SrPdTeO6 [P312] / Boltzmann equation in r2SCAN+rVV10 / share of the lattice thermal conductivity that is tunnelling between modes at 300 K by the Boltzmann equation in r2SCAN 1.42 % / ratio of the best direction's lattice thermal conductivity to the worst's at 300 K by the Boltzmann equation in r2SCAN 2.45 / lattice thermal conductivity in its worst direction at 300 K by the Boltzmann equation in r2SCAN 5.03 W/(m K) / mean width of the phonons, as a share of their frequency, at 300 K by the Boltzmann equation in r2SCAN 0.77 % / mean lattice thermal conductivity at 300 K by the Boltzmann equation in r2SCAN 9.88 W/(m K)
PtGeS [Pca21] / Boltzmann equation in r2SCAN / share of the lattice thermal conductivity that is tunnelling between modes at 300 K by the Boltzmann equation in r2SCAN 0.22 % / ratio of the best direction's lattice thermal conductivity to the worst's at 300 K by the Boltzmann equation in r2SCAN 1.33 / lattice thermal conductivity in its worst direction at 300 K by the Boltzmann equation in r2SCAN 18.99 W/(m K) / mean width of the phonons, as a share of their frequency, at 300 K by the Boltzmann equation in r2SCAN 0.29 % / mean lattice thermal conductivity in r2SCAN at 300 K 22.44 W/(m K)
MgCd3Se4 [I-42m, No. 121] / Boltzmann equation in r2SCAN+rVV10 / share of the lattice thermal conductivity that is tunnelling between modes at 300 K by the Boltzmann equation in r2SCAN 2.26 % / ratio of the best direction's lattice thermal conductivity to the worst's at 300 K by the Boltzmann equation in r2SCAN 1.05 / lattice thermal conductivity in its worst direction at 300 K by the Boltzmann equation in r2SCAN 4.28 W/(m K) / mean width of the phonons, as a share of their frequency, at 300 K by the Boltzmann equation in r2SCAN 1.95 % / mean lattice thermal conductivity at 300 K by the Boltzmann equation in r2SCAN 4.42 W/(m K)
Mg2PN3 [Cmc21] / Boltzmann equation in r2SCAN / share of the lattice thermal conductivity that is tunnelling between modes at 300 K by the Boltzmann equation in r2SCAN 1.44 % / ratio of the best direction's lattice thermal conductivity to the worst's at 300 K by the Boltzmann equation in r2SCAN 1.42 / lattice thermal conductivity in its worst direction at 300 K by the Boltzmann equation in r2SCAN 22.69 W/(m K) / mean width of the phonons, as a share of their frequency, at 300 K by the Boltzmann equation in r2SCAN 0.90 % / mean lattice thermal conductivity at 300 K by the Boltzmann equation in r2SCAN 28.02 W/(m K) / mean lattice thermal conductivity in r2SCAN at 300 K in grains of 20 nm 8.17 W/(m K)
Ho3ScO6 [R-3, No. 148] / Boltzmann equation in r2SCAN / share of the lattice thermal conductivity that is tunnelling between modes at 300 K by the Boltzmann equation in r2SCAN 2.98 % / ratio of the best direction's lattice thermal conductivity to the worst's at 300 K by the Boltzmann equation in r2SCAN 1.14 / lattice thermal conductivity in its worst direction at 300 K by the Boltzmann equation in r2SCAN 11.37 W/(m K) / mean width of the phonons, as a share of their frequency, at 300 K by the Boltzmann equation in r2SCAN 1.45 % / mean lattice thermal conductivity at 300 K by the Boltzmann equation in r2SCAN 12.42 W/(m K) / mean lattice thermal conductivity in r2SCAN at 300 K in grains of 20 nm 2.92 W/(m K)
GaAlSb2 [R3m, No. 160] / Boltzmann equation in r2SCAN+rVV10 / share of the lattice thermal conductivity that is tunnelling between modes at 300 K by the Boltzmann equation in r2SCAN 0.13 % / ratio of the lattice thermal conductivity in r2SCAN with dispersion forces at 300 K in the best direction to that in the worst 1.08 / lattice thermal conductivity in r2SCAN with dispersion forces at 300 K in the worst direction 38.12 W/(m K) / mean width of the phonons, as a share of their frequency, in r2SCAN with dispersion forces at 300 K 0.4 % / mean lattice thermal conductivity at 300 K by the Boltzmann equation in r2SCAN 40.16 W/(m K)
reidite (ZrSiO4) [I41/a, No. 88] / Boltzmann equation in r2SCAN / share of the lattice thermal conductivity that is tunnelling between modes at 300 K by the Boltzmann equation in r2SCAN 2.03 % / ratio of the best direction's lattice thermal conductivity to the worst's at 300 K by the Boltzmann equation in r2SCAN 1.50 / lattice thermal conductivity in its worst direction at 300 K by the Boltzmann equation in r2SCAN 12.13 W/(m K) / mean width of the phonons, as a share of their frequency, at 300 K by the Boltzmann equation in r2SCAN 0.84 % / mean lattice thermal conductivity in r2SCAN at 300 K 16.2 W/(m K) [measured: ZrSiO4 (phase not stated): thermal conductivity 5.81 W/(m K) (ceramic)]
Dy2Sn2O7 [Fd-3m] / Boltzmann equation in r2SCAN / share of the lattice thermal conductivity that is tunnelling between modes at 300 K by the Boltzmann equation in r2SCAN 14.53 % / ratio of the best direction's lattice thermal conductivity to the worst's at 300 K by the Boltzmann equation in r2SCAN 1.00 / lattice thermal conductivity in its worst direction at 300 K by the Boltzmann equation in r2SCAN 3.45 W/(m K) / mean width of the phonons, as a share of their frequency, in r2SCAN at 300 K 3.7 % / mean lattice thermal conductivity in r2SCAN at 300 K 3.45 W/(m K)
Ra5MoN5 [C2/m] / Boltzmann equation in r2SCAN+rVV10 / share of the lattice thermal conductivity that is tunnelling between modes at 300 K by the Boltzmann equation in r2SCAN 9.48 % / ratio of the best direction's lattice thermal conductivity to the worst's at 300 K by the Boltzmann equation in r2SCAN 2.26 / lattice thermal conductivity in its worst direction at 300 K by the Boltzmann equation in r2SCAN 0.86 W/(m K) / mean width of the phonons, as a share of their frequency, at 300 K by the Boltzmann equation in r2SCAN 3.62 % / mean lattice thermal conductivity in r2SCAN with dispersion forces at 300 K 1.56 W/(m K)
alpha-GeS / Boltzmann equation in r2SCAN+rVV10 / share of the lattice thermal conductivity that is tunnelling between modes at 300 K by the Boltzmann equation in r2SCAN 3.41 % / ratio of the lattice thermal conductivity in r2SCAN with dispersion forces at 300 K in the best direction to that in the worst 5.81 / lattice thermal conductivity in its worst direction at 300 K by the Boltzmann equation in r2SCAN 1.90 W/(m K) / mean width of the phonons, as a share of their frequency, in r2SCAN with dispersion forces at 300 K 1.2 % / mean lattice thermal conductivity at 300 K by the Boltzmann equation in r2SCAN 5.73 W/(m K) [measured: thermal conductivity 2 W/(m K) (single crystal, 298 K, approximate)]
In4BiP3 [Amm2, No. 38] / Boltzmann equation in r2SCAN+rVV10 / share of the lattice thermal conductivity that is tunnelling between modes at 300 K by the Boltzmann equation in r2SCAN 0.75 % / mean width of the phonons, as a share of their frequency, at 300 K by the Boltzmann equation in r2SCAN 0.83 %
K3Cu3P2 [R-3m, No. 166] / Boltzmann equation in r2SCAN / share of the lattice thermal conductivity that is tunnelling between modes at 300 K by the Boltzmann equation in r2SCAN 14.73 % / ratio of the lattice thermal conductivity in r2SCAN at 300 K in the best direction to that in the worst 1.18 / lattice thermal conductivity in r2SCAN at 300 K in the worst direction 1.06 W/(m K) / mean width of the phonons, as a share of their frequency, in r2SCAN at 300 K 3.8 % / mean lattice thermal conductivity at 300 K by the Boltzmann equation in r2SCAN 1.18 W/(m K)
SrZnPF [P4/nmm, No. 129] / Boltzmann equation in r2SCAN / share of the lattice thermal conductivity that is tunnelling between modes at 300 K by the Boltzmann equation in r2SCAN 3.00 % / ratio of the best direction's lattice thermal conductivity to the worst's at 300 K by the Boltzmann equation in r2SCAN 1.51 / lattice thermal conductivity in its worst direction at 300 K by the Boltzmann equation in r2SCAN 4.47 W/(m K) / mean width of the phonons, as a share of their frequency, at 300 K by the Boltzmann equation in r2SCAN 2.10 % / mean lattice thermal conductivity at 300 K by the Boltzmann equation in r2SCAN 6.00 W/(m K) / mean lattice thermal conductivity in r2SCAN at 300 K in grains of 20 nm 2.62 W/(m K)
GaAl3N4 [Pm] / Boltzmann equation in r2SCAN / share of the lattice thermal conductivity that is tunnelling between modes at 300 K by the Boltzmann equation in r2SCAN 0.06 % / ratio of the best direction's lattice thermal conductivity to the worst's at 300 K by the Boltzmann equation in r2SCAN 1.42 / lattice thermal conductivity in its worst direction at 300 K by the Boltzmann equation in r2SCAN 123.03 W/(m K) / mean width of the phonons, as a share of their frequency, at 300 K by the Boltzmann equation in r2SCAN 0.25 % / mean lattice thermal conductivity at 300 K by the Boltzmann equation in r2SCAN 142.80 W/(m K) / mean lattice thermal conductivity in r2SCAN at 300 K in grains of 20 nm 17.7 W/(m K)
chalcopyrite CdSiAs2 / Boltzmann equation in r2SCAN / share of the lattice thermal conductivity that is tunnelling between modes at 300 K by the Boltzmann equation in r2SCAN 1.53 % / ratio of the lattice thermal conductivity in r2SCAN at 300 K in the best direction to that in the worst 1.11 / lattice thermal conductivity in r2SCAN at 300 K in the worst direction 7.12 W/(m K) / mean width of the phonons, as a share of their frequency, in r2SCAN at 300 K 1.0 % / mean lattice thermal conductivity at 300 K by the Boltzmann equation in r2SCAN 7.65 W/(m K)
CuAlTeS [I212121, No. 24] / Boltzmann equation in r2SCAN / share of the lattice thermal conductivity that is tunnelling between modes at 300 K by the Boltzmann equation in r2SCAN 2.82 % / ratio of the best direction's lattice thermal conductivity to the worst's at 300 K by the Boltzmann equation in r2SCAN 1.04 / lattice thermal conductivity in r2SCAN at 300 K in the worst direction 3.86 W/(m K) / mean width of the phonons, as a share of their frequency, at 300 K by the Boltzmann equation in r2SCAN 3.86 % / mean lattice thermal conductivity at 300 K by the Boltzmann equation in r2SCAN 3.93 W/(m K)
Zn2InGaO5 [P63/mmc, No. 194] / Boltzmann equation in r2SCAN / share of the lattice thermal conductivity that is tunnelling between modes at 300 K by the Boltzmann equation in r2SCAN 1.15 % / ratio of the best direction's lattice thermal conductivity to the worst's at 300 K by the Boltzmann equation in r2SCAN 1.81 / lattice thermal conductivity in its worst direction at 300 K by the Boltzmann equation in r2SCAN 15.14 W/(m K) / mean width of the phonons, as a share of their frequency, at 300 K by the Boltzmann equation in r2SCAN 1.29 % / mean lattice thermal conductivity in r2SCAN at 300 K 23.3 W/(m K)
Mg2NbN3 [C2/c, No. 15] / Boltzmann equation in r2SCAN / share of the lattice thermal conductivity that is tunnelling between modes at 300 K by the Boltzmann equation in r2SCAN 2.10 % / ratio of the best direction's lattice thermal conductivity to the worst's at 300 K by the Boltzmann equation in r2SCAN 2.29 / lattice thermal conductivity in r2SCAN at 300 K in the worst direction 14.0 W/(m K) / mean width of the phonons, as a share of their frequency, at 300 K by the Boltzmann equation in r2SCAN 1.34 % / mean lattice thermal conductivity at 300 K by the Boltzmann equation in r2SCAN 19.96 W/(m K)
ZrGeTe4 [Cmc21, No. 36] / Boltzmann equation in r2SCAN+rVV10 / share of the lattice thermal conductivity that is tunnelling between modes at 300 K by the Boltzmann equation in r2SCAN 1.00 % / ratio of the best direction's lattice thermal conductivity to the worst's at 300 K by the Boltzmann equation in r2SCAN 7.23 / lattice thermal conductivity in r2SCAN with dispersion forces at 300 K in the worst direction 1.03 W/(m K) / mean width of the phonons, as a share of their frequency, in r2SCAN with dispersion forces at 300 K 1.4 % / mean lattice thermal conductivity at 300 K by the Boltzmann equation in r2SCAN 3.72 W/(m K)
α-GeSe / Boltzmann equation in r2SCAN+D4 / share of the lattice thermal conductivity that is tunnelling between modes at 300 K by the Boltzmann equation in r2SCAN 2.00 % / mean lattice thermal conductivity at 300 K by the Boltzmann equation in r2SCAN 4.88 W/(m K) / mean width of the phonons, as a share of their frequency, in r2SCAN with dispersion forces at 300 K 0.9 % / lattice thermal conductivity in its worst direction at 300 K by the Boltzmann equation in r2SCAN 1.46 W/(m K) / ratio of the lattice thermal conductivity in r2SCAN with dispersion forces at 300 K in the best direction to that in the worst 6.4 [measured: thermal conductivity 2.2 W/(m K) (polycrystal, 300 K)]
TlUO2(HSeO3)(SeO3) [P21/c, No. 14] / Boltzmann equation in r2SCAN / share of the lattice thermal conductivity that is tunnelling between modes at 300 K by the Boltzmann equation in r2SCAN 55.57 % / ratio of the best direction's lattice thermal conductivity to the worst's at 300 K by the Boltzmann equation in r2SCAN 1.59 / mean width of the phonons, as a share of their frequency, at 300 K by the Boltzmann equation in r2SCAN 6.93 %
AgCuCdSiSe4 [I-4, No. 82] / Boltzmann equation in r2SCAN / share of the lattice thermal conductivity that is tunnelling between modes at 300 K by the Boltzmann equation in r2SCAN 9.58 % / ratio of the best direction's lattice thermal conductivity to the worst's at 300 K by the Boltzmann equation in r2SCAN 1.24 / lattice thermal conductivity in its worst direction at 300 K by the Boltzmann equation in r2SCAN 1.01 W/(m K) / mean width of the phonons, as a share of their frequency, at 300 K by the Boltzmann equation in r2SCAN 4.28 % / mean lattice thermal conductivity in r2SCAN at 300 K 1.17 W/(m K)
In4SbP3 [P-43m, No. 215] / Boltzmann equation in r2SCAN+rVV10 / share of the lattice thermal conductivity that is tunnelling between modes at 300 K by the Boltzmann equation in r2SCAN 0.58 % / ratio of the best direction's lattice thermal conductivity to the worst's at 300 K by the Boltzmann equation in r2SCAN 1.00 / lattice thermal conductivity in its worst direction at 300 K by the Boltzmann equation in r2SCAN 18.62 W/(m K) / mean width of the phonons, as a share of their frequency, at 300 K by the Boltzmann equation in r2SCAN 0.52 % / mean lattice thermal conductivity in r2SCAN with dispersion forces at 300 K 18.62 W/(m K)
Ca3Sb2 [Ia-3, No. 206] / Boltzmann equation in r2SCAN / share of the lattice thermal conductivity that is tunnelling between modes at 300 K by the Boltzmann equation in r2SCAN 9.71 % / ratio of the best direction's lattice thermal conductivity to the worst's at 300 K by the Boltzmann equation in r2SCAN 1.00 / lattice thermal conductivity in its worst direction at 300 K by the Boltzmann equation in r2SCAN 2.34 W/(m K) / mean width of the phonons, as a share of their frequency, at 300 K by the Boltzmann equation in r2SCAN 1.15 % / mean lattice thermal conductivity at 300 K by the Boltzmann equation in r2SCAN 2.34 W/(m K) / mean lattice thermal conductivity in r2SCAN at 300 K in grains of 20 nm 0.823 W/(m K)
OsSbTe [P21/c, No. 14] / Boltzmann equation in r2SCAN+rVV10 / share of the lattice thermal conductivity that is tunnelling between modes at 300 K by the Boltzmann equation in r2SCAN 0.35 % / ratio of the best direction's lattice thermal conductivity to the worst's at 300 K by the Boltzmann equation in r2SCAN 1.15 / lattice thermal conductivity in its worst direction at 300 K by the Boltzmann equation in r2SCAN 20.67 W/(m K) / mean width of the phonons, as a share of their frequency, at 300 K by the Boltzmann equation in r2SCAN 0.17 % / mean lattice thermal conductivity at 300 K by the Boltzmann equation in r2SCAN 22.20 W/(m K)
ZnCN2 [I-42d] / Boltzmann equation in r2SCAN / share of the lattice thermal conductivity that is tunnelling between modes at 300 K by the Boltzmann equation in r2SCAN 8.09 % / ratio of the best direction's lattice thermal conductivity to the worst's at 300 K by the Boltzmann equation in r2SCAN 1.21 / lattice thermal conductivity in its worst direction at 300 K by the Boltzmann equation in r2SCAN 5.36 W/(m K) / mean width of the phonons, as a share of their frequency, at 300 K by the Boltzmann equation in r2SCAN 2.35 % / mean lattice thermal conductivity at 300 K by the Boltzmann equation in r2SCAN 5.73 W/(m K) / mean lattice thermal conductivity in r2SCAN at 300 K in grains of 20 nm 2.55 W/(m K)
SrCu2O2 [I41/amd] / Boltzmann equation in r2SCAN / share of the lattice thermal conductivity that is tunnelling between modes at 300 K by the Boltzmann equation in r2SCAN 13.31 % / ratio of the best direction's lattice thermal conductivity to the worst's at 300 K by the Boltzmann equation in r2SCAN 1.09 / lattice thermal conductivity in its worst direction at 300 K by the Boltzmann equation in r2SCAN 2.45 W/(m K) / mean width of the phonons, as a share of their frequency, at 300 K by the Boltzmann equation in r2SCAN 5.58 % / mean lattice thermal conductivity in r2SCAN at 300 K 2.52 W/(m K)
In4AsP3 [Amm2, No. 38] / Boltzmann equation in r2SCAN+rVV10 / share of the lattice thermal conductivity that is tunnelling between modes at 300 K by the Boltzmann equation in r2SCAN 0.22 % / ratio of the best direction's lattice thermal conductivity to the worst's at 300 K by the Boltzmann equation in r2SCAN 1.12 / lattice thermal conductivity in its worst direction at 300 K by the Boltzmann equation in r2SCAN 32.59 W/(m K) / mean width of the phonons, as a share of their frequency, at 300 K by the Boltzmann equation in r2SCAN 0.59 % / mean lattice thermal conductivity in r2SCAN with dispersion forces at 300 K 33.9 W/(m K)
Mg2In3CrS8 [R-3m, No. 166] / Boltzmann equation in r2SCAN / share of the lattice thermal conductivity that is tunnelling between modes at 300 K by the Boltzmann equation in r2SCAN 3.77 % / mean width of the phonons, as a share of their frequency, at 300 K by the Boltzmann equation in r2SCAN 1.52 %
Zn5SeS4 [I-4m2, No. 119] / Boltzmann equation in r2SCAN / share of the lattice thermal conductivity that is tunnelling between modes at 300 K by the Boltzmann equation in r2SCAN 1.00 % / ratio of the best direction's lattice thermal conductivity to the worst's at 300 K by the Boltzmann equation in r2SCAN 1.31 / lattice thermal conductivity in its worst direction at 300 K by the Boltzmann equation in r2SCAN 14.89 W/(m K) / mean width of the phonons, as a share of their frequency, at 300 K by the Boltzmann equation in r2SCAN 1.60 % / mean lattice thermal conductivity at 300 K by the Boltzmann equation in r2SCAN 18.00 W/(m K) / mean lattice thermal conductivity in r2SCAN at 300 K in grains of 20 nm 3.14 W/(m K)
Ca5Si2N6 [C2/m, No. 12] / Boltzmann equation in r2SCAN / share of the lattice thermal conductivity that is tunnelling between modes at 300 K by the Boltzmann equation in r2SCAN 33.57 % / ratio of the best direction's lattice thermal conductivity to the worst's at 300 K by the Boltzmann equation in r2SCAN 1.46 / lattice thermal conductivity in its worst direction at 300 K by the Boltzmann equation in r2SCAN 1.63 W/(m K) / mean width of the phonons, as a share of their frequency, in r2SCAN at 300 K 3.5 % / mean lattice thermal conductivity at 300 K by the Boltzmann equation in r2SCAN 1.93 W/(m K)
SrNb8O14 [Pbam, No. 55] / Boltzmann equation in r2SCAN / share of the lattice thermal conductivity that is tunnelling between modes at 300 K by the Boltzmann equation in r2SCAN 15.03 % / ratio of the best direction's lattice thermal conductivity to the worst's at 300 K by the Boltzmann equation in r2SCAN 1.76 / lattice thermal conductivity in its worst direction at 300 K by the Boltzmann equation in r2SCAN 2.87 W/(m K) / mean width of the phonons, as a share of their frequency, at 300 K by the Boltzmann equation in r2SCAN 1.64 % / mean lattice thermal conductivity at 300 K by the Boltzmann equation in r2SCAN 3.61 W/(m K)